Calculated properties

Formula, Symmetry, System, Method, Computed bandgap [eV], measured
CaScPt2Ga2, P-3m1, "(11-20) surface, 8.7 Å film", HSE12s, 0.00, -
FePt3Ga, C2/c, "(010) surface, 14.5 Å film", HSE06, 0.00, -
orthorhombic Ti2TaAl3, "Cmmm, no. 65", -, HSE06, 0.00, -
orthorhombic Ca2ZrO4, "Pbam, no. 55", "(100) face, t_film = 14.2 Å", HSE06, 3.73, -
antiferroelectric KCN, -, "(001) face, t_film = 5.3 Å", N12-SX, 6.54, -
rhombohedral Hf2Ti2C3N, "R-3m, no. 166", "(11-20) face, t_film = 6.3 Å", HSE06, 0.00, -
orthorhombic CaAg2GeS4, "I222, no. 23", "(100) face, t_film = 10.2 Å", HSE06, 1.80, -
monoclinic Ge2Sb2SeTe4, "Cm, no. 8", "(010) face, t_film = 8.9 Å", HSEsol, 0.47, "Ge2Sb2SeTe4 (alloy, R-3m): band gap 0.59 eV (film, FTIR reflectance and ellipsometry)"
tetragonal SrPd2P4, "I4/mmm, no. 139", "(100) face, t_film = 6.9 Å", HSE06, 0.00, -
orthorhombic ordered In0.2Al0.8Sb, "Imm2, no. 44", -, r2SCANh, 1.77, -
tetragonal PtAgCu2, "I4/mmm, no. 139", -, HSE03, 0.00, -
tetragonal RhPdBi4, "P4/mmm, no. 123", "(101) face, t_film = 7.7 Å", HSE12s, 0.00, -
triclinic ordered Ta0.5Nb0.5SnS2Se2, "P-1, no. 2", -, HSE12s, 0.00, -
orthorhombic Fe2NiB, "Pnma, no. 62", "(100) face, t_film = 7.9 Å", LDA, 0.00, -
orthorhombic Zn2GaNO2, "Cmc21, no. 36", "(100) face, t_film = 4.8 Å", HISS, 3.75, -
W3SeO12, R-3, -, PBEsol, 1.81, -
rhombohedral Fe2Co3, "R-3m, no. 166", -, LDA, 0.00, -
hexagonal LaY2In6, "P6/mmm, no. 191", "(10-10) face, t_film = 7.4 Å", HSE06, 0.00, -
tetragonal CaY4Rh5, "P4/mmm, no. 123", "(110) face, t_film = 4.8 Å", HSE12s, 0.00, -
tetragonal TaRu2In, "P4/mmm, no. 123", "(110) face, t_film = 4.5 Å", PBEsol+DMFT, 0.00, -
tetragonal MgTa4Rh5, "P4/mmm, no. 123", -, PBEsol, 0.00, -
monoclinic ScBi3Se4TeS, "Cm, no. 8", -, LAK, 1.29, -
cubic CdSe, "F-43m, no. 216", -, PBE0@PBE, 2.07, "band gap 1.7 eV (zincblende, 300 K)"
monoclinic CsC2N5, "C2/c, no. 15", "(001) face, t_film = 15.0 Å", HSE12, 6.06, -